| Crystal | Space group | System | Functional | Remark | Result | measured |
|---|---|---|---|---|---|---|
| RbCd4P2As | R-3m | +0.5% biaxial strain in the (0001) plane | GGA-PBEsol | without LO-TO splitting | highest zone-center phonon frequency 271 cm⁻¹ | - |
| Zn$_{5}$In | P4/mmm, #123 | - | BEEF-vdW | - | density of states within about 0.2 eV of the Fermi level 0.327 states/eV per atom | - |
| Al$_{3}$Pt$_{2}$La | P6/mmm, #191 | - | HSE | - | calculated band gap 0.00 eV | - |
| LaLu3S4F4 | Imm2 | - | GGA-PBEsol | - | volume 16.5 Å³ per atom | - |
| Bi$_{2}$Mg$_{2}$Sr | I4/mmm, #139 | +2% (001) biaxial strain, out-of-plane dimension fixed | GGA-PBEsol | - | energy relative to the unstrained cell 6.147 meV/atom; mean in-plane stress, positive in tension 1.558 GPa | - |
| KPS | P21/m | - | optPBE-vdW | - | hole mass (harmonic mean over directions) 0.495 m_e | - |
| HgAgPS$_{4}$ | Pc, #7 | - | B3PW91 | - | calculated band gap 2.89 eV | band gap 2.63 eV (optical band gap) |
| Hg$_{4}$MgSTe$_{4}$ | I$\bar{4}$m2, #119 | -0.75% isotropic strain within the (001) plane | HSE | - | volume 32.8 Å³ per atom | - |
| ZrMgNa$_{2}$Se$_{4}$ | P2/m, #10 | -0.5% isotropic strain within the (010) plane | r²SCAN | doubtful | static dielectric constant 27.0 | - |
| Zn$_{3}$LiPt$_{2}$Zr$_{3}$ | P$\bar{6}$2m, #189 | - | HISS | - | calculated band gap 0.00 eV | - |
| Ag$_{2}$CuSr$_{3}$As$_{3}$ | R32, #155 | - | PET-OMat-S (machine-learned potential) | without LO-TO splitting | highest zone-center phonon frequency 208 cm⁻¹ | - |
| CdSnTe$_{2}$ | P3m1, #156 | - | WC | doubtful: the gap is so narrow that the bands may be crossed or inverted | calculated smallest direct gap 0.081 eV | - |
| Ca$_{4}$NAsTe | Cmcm, #63 | - | PET-OMat-S (machine-learned potential) | - | bulk modulus 49 GPa | - |
| AuSCl | P$\bar{1}$, #2 | - | rVV10 | - | formation energy -0.29 eV per atom | - |
| Pd$_{2}$Al | I4/mmm, #139 | - | r²SCAN | - | lowest optical phonon at the zone centre (negative if imaginary) 116.7 cm⁻¹ | - |
| In$_{2}$Cu$_{2}$Pd$_{2}$TiZr | P$\bar{4}$m2, #115 | - | r²SCAN | - | density 8.959 g/cm³; mean distance to the nearest neighbour 2.746 Å | - |
| RhTiLiSi | F$\bar{4}$3m, #216 | - | GGA-PBEsol | without LO-TO splitting | highest zone-center phonon frequency 473 cm⁻¹ | - |
| Mg$_{3}$HgSe$_{3}$Te | P3m1, #156 | +2.4% (11$\bar{2}$0) biaxial strain, out-of-plane dimension fixed | B3LYP+SOC | - | calculated band gap 1.04 eV | - |
| Bi$_{5}$SbWO$_{12}$ | P1, #1 | +1.5% isotropic strain within the (010) plane | r²SCAN | - | volume 15.8 Å³ per atom | - |
| LaSbO$_{4}$ | C2/c, #15 | - | GGA-PBEsol | - | mean electron effective mass 0.44 electron masses | - |
| Al$_{4}$AuMg | C2/m, #12 | - | r²SCAN | - | mean distance from the Au site to its 12 nearest neighbours 2.875 Å | - |
| PtS2 | P63mc | on the lattice of SnS2 | HSE06+D3(BJ) | - | calculated band gap 1.80 eV | unstrained PtS2 (P-3m1): band gap 0.95 eV |
| GaNiHf$_{2}$ | P4/mmm, #123 | - | r²SCAN | - | formation energy -0.38 eV per atom | - |
| MoBaO$_{4}$ | P2$_{1}$/m, #11 | - | HSE | - | volume 17.7 Å³ per atom | MoBaO4 (I41/a): volume 16.67 Å³/atom (298 K, diffraction) |